First-principles data

When Ge₃Si₃N₈ [Pm, no. 6] ((100) biaxial strain, ε = +1%) is calculated with HSE06@PBE, the computed band gap Eg is 4.3 eV.
When lithium strontium orthosilicate [P3₁21, no. 152] ([112̄0]–[11̄00] shear strain: +3.38%) is calculated with PBEsol, the computed band gap Eg is 4.7 eV.
When tetragonal Ruddlesden-Popper Hf₂Sr₃O₇ [I4/mmm, no. 139] (pressurized to 1.5 GPa) is calculated with rVV10, the computed band gap Eg is 3.8 eV.
When InScN₂ [P4/mmm, no. 123] (+1% axial strain in the [110] direction) is calculated with PBEsol, the computed band gap Eg is 0.5 eV.
We ran PBE+D3(BJ) on silicon(IV) selenide [C2, no. 5] ((001) biaxial strain, ε = +2%) and found that its computed band gap Eg is 1.3 eV. As measured, unstrained SiSe2 (phase not stated) has a band gap of 2.4 eV.
When Al2Se3 [R3] is calculated with PBEsol, the computed band gap Eg is 1.1 eV. Experiment gives Al2Se3 (α) a band gap of 3.1 eV.
We ran PBEsol on Ru₅W₄Ti [P4/mmm, no. 123] ((001) biaxial strain, ε = +0.8%) and found that its computed band gap Eg is 0.0 eV.
When AlGaIn₂O₆ [P6̄m2, no. 187] ((0001) biaxial strain, ε = +3.6%) is calculated with GW (G0W0 from PBE), the computed band gap Eg is 3.0 eV.
When TiW₂ZrSi₄ [Pmm2, no. 25] is calculated with PBE, the computed band gap Eg is 0.0 eV.
When Ge₂BiSbTe₅ [Cm, no. 8] ((001) plane strained biaxially by +1.6%, remaining dimensions unchanged) is calculated with PBEsol (remark: doubtful: the gap is so narrow that the bands may be crossed or inverted), the computed band gap Eg is 0.1 eV.
When Mo₂Se₃Te [P3m1, no. 156] (-2.4% axial strain in the [112̄0] direction) is calculated with HSE06, the computed band gap Eg is 1.0 eV. As measured, Mo2Se3Te (alloy, P63/mmc) has an optical gap of 1.42 eV (1 layer, photoluminescence peak).
We ran r2SCAN+rVV10 on GaIn₃P₃Sb [Pm, no. 6] and found that its computed band gap Eg is 0.0 eV.